formula; symmetry; system; observed; method; remark; result
ordered Cs0.5K0.5RbTe; P-3m1, #164; -; -; r²SCAN; -; "hole effective mass mh* harmonically averaged over directions 0.589 m_0; Voigt–Reuss–Hill shear modulus 5.91 GPa; Young's modulus E in the Hill approximation 15.47 GPa; c11 28.02 GPa; c12 19.14 GPa"
ordered Sc0.5In0.5N; I41/amd, #141; -; -; r²SCAN; -; atomic volume 12 Å³ per atom
In2Sn2STe4; P-3m1, #164; -; -; LDA; without LO-TO splitting; highest Γ-point phonon frequency 182 cm^-1
AgInSe2; R-3m; -1.5% uniaxial strain along [1-100]; -; PET-OMAD-S (machine-learned potential); -; minimum optical phonon frequency ω_min at the Γ point (imaginary modes negative) 63.35 cm^-1
wurtzite MgSe; -; uniaxial strain ε = +0.75% along [11-20]; -; LDA; -; atomic volume 25 Å³ per atom
GaRb2H5; I4mm, #107; -; -; PBEsol; doubtful; average electron effective mass 0.80 m_0
Ga2AuLa; R-3m, #166; -; -; PET-MAD-S 1.6 (machine-learned potential); -; minimum optical phonon frequency ω_min at the Γ point (imaginary modes negative) 74.95 cm^-1
Fe3Rh2; I4/mmm, #139; -; -; PET-OMat-S (machine-learned potential); -; atomic volume 13 Å³ per atom
Ag3ZrF7; Cm; -; -; r2SCAN+rVV10; -; atomic volume 14 Å³ per atom
Ca3PBr3; Pm-3m, #221; -; -; TASK; -; theoretical E_gap 2.8 eV
MgPdO3; R-3; -; -; PET-OMat-S (machine-learned potential); -; atomic volume 11 Å³ per atom
ordered Sc0.6Al0.4N; C2/m, #12; -; -; PBEsol; -; ΔHf -1.7 eV/atom
B2 CuPd; -; -; formation enthalpy -25.3 kJ/mol; r²SCAN; -; ΔHf -0.1 eV/atom
ordered K0.5Na0.5InSi; P4mm, #99; -; -; HSE06; doubtful; N(E) within ~0.2 eV of EF 0.124 states/eV per atom
Y2AgGe; Amm2; -; -; AM05; -; ΔHf -0.6 eV/atom
Hf2NiSn3; R-3m; -; -; PBEsol; -; "c44 45.87 GPa; νH 0.317; longitudinal acoustic velocity (polycrystalline average) 4.027 km s⁻¹; speed of sound (shear waves, polycrystal) 2.083 km s⁻¹; elastic Debye temperature θD 258.0 K"
Rb6OTe2; Fm-3m, #225; -; -; LDA; -; ΔHf -1.1 eV/atom
GaAg2BO4; I-4, #82; under biaxial strain of +0.75% in the (001) plane; -; MACE-MPA-0+D3(BJ) (machine-learned potential); without LO-TO splitting; highest Γ-point phonon frequency 835 cm^-1
CsTe; Pbam; -; -; r²SCAN; -; bulk modulus 13 GPa
Sc2MoGa5; I4mm; -; -; PET-OMat-S (machine-learned potential); -; "c44 25.34 GPa; νH 0.355"
MgAgCuIn; F-43m; -; -; LDA; -; "N(E) within ~0.2 eV of EF 0.200 states/eV per atom; average vF 13.82 10⁵ m/s"
Ga2Sc2InYN6; Cm, #8; -; -; r²SCAN; -; static εr 26
Pd2GeSi; P4mm; -; -; PBEsol; -; bulk modulus 158 GPa
TaRb2FrO4; I-42m, #121; under biaxial strain of -2% in the (001) plane; -; r²SCAN; -; "minimum optical phonon frequency ω_min at the Γ point (imaginary modes negative) -39.56 cm^-1; average electronic part of the relative permittivity 2.723; mean long-wavelength refractive index 1.650; refractive index difference ne − no -0.014"